DFT results

As measured, NiF2 (P42/mnm) has a shear modulus of 45.9 GPa (rutile, 300 K, Hill average from single-crystal elastic constants, ultrasonic pulse), a Poisson's ratio of 0.331 (rutile, 300 K, Hill average from single-crystal elastic constants, ultrasonic pulse), a C11 of 145 GPa (300 K, ultrasonic pulse superposition), a C12 of 110.4 GPa (300 K, ultrasonic pulse superposition) and a C13 of 90.9 GPa (300 K, ultrasonic pulse superposition).
Task: estimate the vdW-DF3-opt2 result for rutile NiF2 (P42/mnm).
Answer: isotropic shear modulus 36.5 GPa, isotropic Young's modulus 99.4 GPa, isotropic Poisson's ratio 0.361, elastic constant C11 134 GPa, elastic constant C12 116 GPa and elastic constant C13 92.7 GPa

In experiments on HgCl (I4/mmm), the highest zone-centre phonon is 275 cm⁻¹ (Raman scattering).
Task: estimate the PET-OMat, harmonic, on a structure that the potential relaxed and DFT didn't result for calomel (mercurous chloride) (remark: without LO-TO splitting).
Answer: highest zone-center phonon frequency 272 cm-1

Experiment gives ZnB12O14(OH)10 (P21/c) a volume of 8.94 Å³/atom (296 K, diffraction).
Task: estimate the BEEF-vdW result for ZnB12O14(OH)10 (P21/c, No. 14).
Answer: volume 9.4 Å³/atom

Task: estimate the r2SCAN+rVV10 result for 1T-iron(II) iodide.
Answer: volume 31.7 Å³/atom